Calculated properties

MgCdSSe (R3m) was studied in r2SCAN+SOC, where its mean electron effective mass equals 0.19 electron masses.
InBPSb (P222_1) was studied in optPBE-vdW (remark: doubtful: it relaxed to a cell whose proportions differ from the given one's by over 8%), where its formation energy equals 0.22 eV per atom.
Within Stillinger-Weber (force field), Cd5Zn3S7Te (Cm) is found to have a bulk modulus of 66 GPa.
Within HSE06, Sc3InGa2Al4Sb10 (C2) is found to have a volume of 31.7 Å³ per atom.
Within PET-OMat-S (machine-learned potential), Cs3BiAs6Se12 (P-3) is found to have an elastic constant C44 of 3.42 GPa, a Poisson's ratio (Hill average) of 0.243, a longitudinal speed of sound in a polycrystal of 1.975 km/s, a transverse speed of sound in a polycrystal of 1.150 km/s and an elastic Debye temperature of 115.9 K.
Within MS0, USb2O6 (P-3m1) is found to have a formation energy of -1.98 eV per atom.
BaLuAgS2Te (Cmcm) was studied in r2SCAN, where its calculated smallest direct gap equals 1.136 eV.
MoNiAg2Al6 (Amm2) (at 3 GPa) was studied in HISS, where its density of states within about 0.2 eV of the Fermi level equals 0.161 states/eV per atom.
Within PBEsol, Bi2O3 (P-42_1c) is found to have a volume of 16.8 Å³ per atom. As measured, it has a volume of 16.91 Å³/atom (diffraction).
Hf4BP3 (Pm-3m) (at 6 GPa) was studied in HSE12s, where its calculated band gap equals 0.00 eV.
Within HSE06, MnNi7 (Im-3m) is found to have a net magnetic moment of 1.35 μB per atom.
In2Ga3Al3Sb8 (P3m1) was studied in PET-OMat-S (machine-learned potential) (remark: without LO-TO splitting), where its highest zone-center phonon frequency equals 304 cm⁻¹.
TiTaV2O6 (R3) was studied in WC, where its net magnetic moment equals 0.43 μB per atom.
C13H9NSe (P2_12_12_1) (at 2 GPa) was studied in HSE06+D3(BJ), where its lowest optical phonon at the zone centre (negative if imaginary) equals 27.52 cm⁻¹.
IrNi (I41/amd) was studied in HISS (remark: without LO-TO splitting), where its highest zone-center phonon frequency equals 273 cm⁻¹.
RuPtNiAl (F-43m) was studied in PBEsol, where its lattice constant a equals 5.974 Å, its density equals 11.89 g/cm³ and its mean distance to the nearest neighbour equals 2.587 Å.